DFT results

PBEsol+SOC run on FeCo4Si2 (R-3m, #166) finished: theoretical E_gap = 0.0 eV
HSE06 run on LiKPb2Cl6 (R3, #146) finished: theoretical E_gap = 4.3 eV
HSE06+D3(BJ) run on NbSn2Se6 (C2/m, #12), under 0.5 GPa finished: theoretical E_gap = 0.0 eV
LDA run on Mn2CuIn3 (P4/mmm, #123) finished: theoretical E_gap = 0.0 eV
PBEsol+D3 run on BaAg2SiSe2Te2 (Fmm2), +3% uniaxial strain along [001] finished: theoretical E_gap = 0.3 eV
BLYP run on Ca2Ir4ZnPb3 (P-4m2, #115) finished: theoretical E_gap = 0.0 eV
PBE0@PBE run on NaSrHfNbO6 (F-43m, #216), biaxially strained by +1% in the (001) plane finished: theoretical E_gap = 5.0 eV
mBEEF run on B2CS (I-42d, #122) finished: theoretical E_gap = 1.8 eV
HISS run on Mg4S2I3Br (Cm, #8), cell parameters taken from Mg4Se2I3Br finished: theoretical E_gap = 3.9 eV
HSE06 run on Zr6FeCd5 (Immm), on the lattice of Zr6FeZn5 finished: theoretical E_gap = 0.0 eV
MVS run on LaSeBr (Pnma), on the lattice of LaSeCl finished: theoretical E_gap = 1.6 eV
HSE06 run on Ca3Al2O6 (I4/mmm) finished: theoretical E_gap = 4.2 eV
LAK run on C5H13Cl3N2Mg (P21) finished: theoretical E_gap = 6.1 eV
HSE06 run on Co2Pd2Cu3 (Imm2, #44), uniaxial strain ∥ [100]: -1% finished: theoretical E_gap = 0.0 eV
MGGAC run on Fe2Pt (C2/m) finished: theoretical E_gap = 0.0 eV
PBEsol run on TiIrGe (P-62m, #189) finished: theoretical E_gap = 0.0 eV [measured: TiIrGe (Pnma): band gap = 0 eV (a metal, no gap)]